Calculated properties

- CuAu-ordered Ga0.5Al0.5N: GW (G0W0 from PBE) computed band gap 4.08 eV
- LiVF3 (R-3), (0001) biaxial strain, ε = -0.5%: DFT-PBEsol (remark: doubtful) CBM effective mass 4.57 m₀
- Y2Sc2AlInN6 (P2/m), (001) biaxial strain, ε = -4.5%: PET-OMAD-S+D3(BJ) (machine-learned potential) strain energy Es 70.49 meV atom⁻¹, mean in-plane stress (negative in compression) -23.14 GPa
- HfSnSe2Te2, sheet, on the lattice of HfTiSe2Te2: r2SCAN+rVV10 computed band gap 0.00 eV
- fcc titanium: DFT (LDA) cell volume per atom 16.1 Å^3/atom; vs expt.: Ti (P63/mmc): volume 17.66 Å³/atom (diffraction)
- PbO (lead(II) oxide), freestanding sheet: rSCAN ionization potential (IP) 4.80 eV
- Ca2PbSnF8 (P4mm): HSE06@PBE computed band gap 4.32 eV
- 3C-SiC (F-43m): DFT (LDA) modulus of rigidity (Hill average) 200.6 GPa, E_Hill 465.7 GPa, c11 411.0 GPa, c12 137.6 GPa, c44 259.5 GPa; vs expt.: shear modulus 168 GPa (β, single crystal, unrelaxed, resolved on {111}<110> slip system, from measured elastic constants), Young's modulus 450 GPa (polycrystal, CVD, average of commercial grades), C11 390 GPa (cubic), C12 142 GPa (cubic), C44 256 GPa (β, single crystal, 298 K)
- AuSi2N3 (Cmc2_1), +2.4% (100) biaxial strain, out-of-plane dimension fixed: DFT-r2SCAN mean nearest-neighbour distance 1.833 Å, shortest Si–neighbor distance in the first coordination shell 1.767 Å, largest Si–ligand distance in the first coordination shell 1.815 Å
- Mg2Ni3Ga (R-3m): SevenNet-l3i5 (machine-learned potential) c44 39.45 GPa, ν (Hill average) 0.330, vL (polycrystal) 5.412 km/s, polycrystalline transverse sound velocity 2.724 km/s, elastic-constant Debye temperature TD 378.0 K
- TlFeHfF7 (Cmcm): PBE+U computed gap between occupied and unoccupied bands at the sampled k-points (may overestimate the band gap, reported as 0 below 0.1 eV) 4.15 eV
- α-quartz silica (P3_121), (0001) biaxial strain, ε = +2%: non-SCC DFTB (tight binding) (remark: without LO-TO splitting) maximum zone-center phonon frequency (no LO-TO splitting) 1188 cm-1; vs expt.: unstrained SiO2 (P3221): highest zone-centre phonon 1157 cm⁻¹ (1.5 K, infrared reflectivity fit)